At the DFT (PBEsol) level, TiHf₂C₂N (P3m1) shows a volume of 11 Å³/atom. According to WC, a sheet of niobium disulfide (NbS₂) has a density of states within about 0.2 eV of the Fermi level of 0.625 states/eV per atom. At the rev-vdW-DF2 level, WReS₂Se₂ (P6̄m2) (ε_biax = +1.6% in the (112̄0) plane, all other strains zero) shows a calculated band gap of 0.0 eV. At the rSCAN level, WMoN₂ (P6₃/mmc) shows an energy of formation of -0.4 eV/atom. According to DFT (PBEsol), fcc gold has a volume of 17 Å³/atom. Experiment gives it a volume of 16.88 Å³/atom (293 K, diffraction). At the optB88-vdW level, ScGaGeSiO₇ (P1) (ε_biax = -3% in the (001) plane, all other strains zero) shows a calculated band gap of 4.4 eV. According to PET-OMat-S (machine-learned potential), TaWNb (P3m1) has an elastic constant C11 of 248.3 GPa, an elastic constant C12 of 176.7 GPa, an elastic constant C13 of 155.8 GPa, an elastic constant C33 of 306.6 GPa and an elastic constant C44 of 6.38 GPa. At the r2SCAN meta-GGA level, Th₂Ag (I4/mcm) shows a lowest optical phonon at the zone centre (negative if imaginary) of 52.05 cm⁻¹. At the DFT (PBEsol) level, Hg₂STe (P4/nmm) (3 GPa) shows a volume of 23 Å³/atom. At the DFT (PBEsol) level, rock salt lithium fluoride shows a mean electronic relative permittivity of 2.089, a long-wavelength refractive index (mean over directions) of 1.445 and a birefringence (extraordinary less ordinary index) of 0.000. Experimentally, LiF (Fm-3m) has an electronic permittivity of 1.96 and a refractive index of 1.392 (single crystal, average index). According to DFT (PBE), zinc blende SiGe (+2.4% isotropic strain within the (110) plane) has a lowest optical phonon at the zone centre (negative if imaginary) of 378.1 cm⁻¹. According to WC, PbGeSSe (Pmm2) has an energy of formation of -0.4 eV/atom. According to DFT (PBEsol), A15 vanadium-gallium (ferromagnetic configuration) has a density of states within about 0.2 eV of the Fermi level of 1.855 states/eV per atom, a largest spin moment on one atom of 0.000 μB and a spin polarisation near the Fermi level of -3.93 %. According to revPBE+D3(BJ), 1T-tin diselenide (P3̄m1) (+3% strain along the [11̄00] axis, no transverse cell relaxation) has an energy relative to the unstrained cell of 7.428 meV/atom and a uniaxial stress, positive in tension of 3.106 GPa. According to DFT (PBEsol), Ta4NbCr3C4 (Pm) (+3.6% shear strain between [001] and [010]) has a calculated band gap of 0.0 eV. According to DFT (PBEsol), HfZr₄Se₁₀ (R3̄m) has a density of states within about 0.4 eV of the Fermi level of 0.356 states/eV per atom.